Simulation summary

Task: estimate the DFT-r2SCAN result for Na2ErCl4F [Immm].
Answer: E_form -2.62 eV/atom

Task: estimate the r2SCAN+rVV10 result for SrGaSiH [P3m1].
Answer: E_form -0.53 eV/atom

Task: estimate the DFT-r2SCAN result for AmFeC2 (americium iron carbide) [Amm2].
Answer: E_form -0.09 eV/atom

Task: estimate the DFT-r2SCAN result for Mg2Ir5GeB2 [P4/mbm].
Answer: E_form -0.55 eV/atom

Q: What does DFT-r2SCAN give for AcAgO2 [R-3m]?
A: The E_form is -2.32 eV/atom.

Task: estimate the DFT-r2SCAN result for hexagonal LaCl3 [P63/m].
Answer: E_form -2.79 eV/atom
As measured, LaCl3 (P63/m) has a formation enthalpy of -1071 kJ/mol (hexagonal).

Q: What does DFT-r2SCAN give for intermetallic ScAu [Pm-3m]?
A: The E_form is -0.86 eV/atom.
When it is measured, the formation enthalpy is -152 kJ/mol.

Task: estimate the r2SCAN+D4 result for MoO2Cl2 [P21].
Answer: E_form -1.61 eV/atom
When MoO2Cl2 (phase not stated) is measured, the formation enthalpy is -169.8 kcal/mol.

Q: What does DFT-r2SCAN give for intermetallic BaNi2Al9 [P6/mmm]?
A: The E_form is -0.40 eV/atom.

Task: estimate the r2SCAN+rVV10 result for ThTe2I2 [C2/m].
Answer: E_form -1.17 eV/atom

Q: What does DFT-r2SCAN give for Cu2ZnSiO4 [C2/m]?
A: The E_form is -1.61 eV/atom.

Q: What does r2SCAN+rVV10 give for Zr2ReNi [Fm-3m]?
A: The E_form is -0.32 eV/atom.

Q: What does DFT-r2SCAN give for intermetallic PdGa2 [Fm-3m]?
A: The E_form is -0.44 eV/atom.

Task: estimate the r2SCAN+rVV10 result for intermetallic Y2Ni2Pb [Cmmm].
Answer: E_form -0.52 eV/atom

Q: What does r2SCAN+rVV10 give for ordered InBr0.5Cl0.5 [Fm-3m]?
A: The E_form is -0.82 eV/atom.

Q: What does DFT-r2SCAN give for Be2(PO4)I [R-3]?
A: The E_form is -2.24 eV/atom.

Q: What does DFT-PBEsol give for ZrIr2Si2 (zirconium iridium silicide) [I4/mmm]?
A: The E_form is -0.97 eV/atom.

Q: What does r2SCAN+rVV10 give for Yb3Ag2Te4 (ytterbium silver telluride) [F-43m]?
A: The E_form is -1.22 eV/atom.

Q: What does r2SCAN+rVV10 give for Pb3Ti7O20 (lead titanium oxide) [Cmmm]?
A: The E_form is -2.64 eV/atom.

Q: What does r2SCAN+U give for ordered Ba0.5Sr0.5NiO3 [P-6m2]?
A: The E_form is -1.85 eV/atom.

Q: What does r2SCAN+rVV10 give for Bi2Pd2Pt7Te6 (bismuth palladium platinum telluride) [Cm]?
A: The E_form is -0.32 eV/atom.

Task: estimate the DFT-r2SCAN result for intermetallic AcCuPb [P63/mmc].
Answer: E_form -0.50 eV/atom

Task: estimate the r2SCAN+rVV10 result for half-Heusler ThRhSb.
Answer: E_form -1.16 eV/atom

Task: estimate the DFT-r2SCAN result for intermetallic YbCu2 [P63/mmc].
Answer: E_form -0.21 eV/atom

Q: What does r2SCAN+rVV10 give for Na3MgSbSe [P4/nmm]?
A: The E_form is -0.94 eV/atom.

Q: What does r2SCAN+rVV10 give for La5Ni6Si6 [I4/mmm]?
A: The E_form is -0.74 eV/atom.

Q: What does DFT-r2SCAN give for intermetallic MgAu2 [I4/mmm]?
A: The E_form is -0.47 eV/atom.

Task: estimate the HSE06+D3 result for Cu4HfS4 (copper hafnium sulfide) [P-42m].
Answer: E_form -0.64 eV/atom

Task: estimate the DFT-PBE result for CsBa2Au5Sn [P3m1].
Answer: E_form -0.58 eV/atom

Q: What does DFT-r2SCAN give for tetragonal scheelite BiVO4 [I41/a]?
A: The E_form is -2.12 eV/atom.

Q: What does r2SCAN+rVV10 give for KSiHS [P21/m]?
A: The E_form is -0.76 eV/atom.

Task: estimate the r2SCAN+rVV10 result for BiCdO2Cl [C2/m].
Answer: E_form -1.25 eV/atom